Computed values

compound	space group	case	experiment	functional	remark	result
Ba$_3$CS	C2/m	-	-	r2SCAN meta-GGA	the magnetic order is undecided	maximum on-site magnetic moment 0.05 Bohr magnetons; μ_0M_s 0.04 T; abs(P(E$_F$)) 9 %
GeSe$_2$	C2/m	spin polarization neglected	GeSe2 (amorphous): optical gap 2.1 eV (298 K)	r2SCAN+rVV10	-	theoretical VBM–CBM gap 0.31 eV
Mg3Co4Ge3	Cm	-	-	r2SCAN meta-GGA	-	cell volume per atom 14.1 Å³/atom
Ca$_2$PbTe$_3$	P4/nmm	-	-	HSE06 hybrid DFT	-	theoretical VBM–CBM gap 1.67 eV
Cr2O3	R-3c	-	shear modulus 130 GPa (α-alumina structure, polycrystal, 300 K), Young's modulus 314 GPa (experimental value quoted through Pina et al.)	r2SCAN+U	-	modulus of rigidity (G) 120 GPa; Young modulus 308 GPa
BiSbCl$_8$(10$\bar{1}$) surface	P$\bar{1}$	-	-	r2SCAN+rVV10	-	γ$_{surf}$ 0.15 J/m^2
Mn4RuIr2Ga	I-4m2	-	-	r2SCAN meta-GGA	-	bulk modulus B 175 GPa
PtSi$_2$P$_4$	P$\bar{3}$	-	-	r2SCAN+rVV10	-	theoretical VBM–CBM gap 1.14 eV
Hf$_3$Te$_5$	P$\bar{1}$	-	-	r2SCAN+rVV10	-	cell volume per atom 28.7 Å³/atom
Ti$_7$B$_3$	P2$_1$/m	-	-	r2SCAN meta-GGA	-	ρ 4.58 g/cm3; E$_{compound}$ − E$_{competing}$ phases 16 meV atom⁻¹; DOS at the Fermi level 0.56 per eV per atom
Mn$_3$As	Pm$\bar{3}$n	-	-	r2SCAN meta-GGA	-	modulus of rigidity (G) 48 GPa; Young modulus 115 GPa
Sr$_5$P$_2$O$_2$	Cmcm	-	-	r2SCAN meta-GGA	-	magnetization M 0.00 μB/atom
CaY$_2$S$_4$	Cmmm	-	CaY2S4 (Yb3S4 type, Pnma): density 3.48 g/cm³ (low-temperature modification, X-ray)	r2SCAN+rVV10	-	ρ 3.40 g/cm3; E$_{compound}$ − E$_{competing}$ phases 139 meV atom⁻¹; cohesive energy of the solid 5.62 eV/atom
Mg$_3$VN$_2$Se$_2$	Cmcm	-	-	r2SCAN+rVV10	the magnetic order is undecided	maximum on-site magnetic moment 0.61 Bohr magnetons; μ_0M_s 0.00 T; abs(P(E$_F$)) 0.00 %
Zr$_2$Zn$_2$Sn	Cm	-	-	r2SCAN meta-GGA	-	ρ 7.54 g/cm3; E$_{compound}$ − E$_{competing}$ phases 54 meV atom⁻¹; cohesive energy of the solid 3.95 eV/atom; DOS at the Fermi level 0.50 per eV per atom
C3Sb5As	P-3	-	-	r2SCAN+rVV10	-	E$_{compound}$ − E$_{competing}$ phases 16 meV atom⁻¹; DOS at the Fermi level 0.09 per eV per atom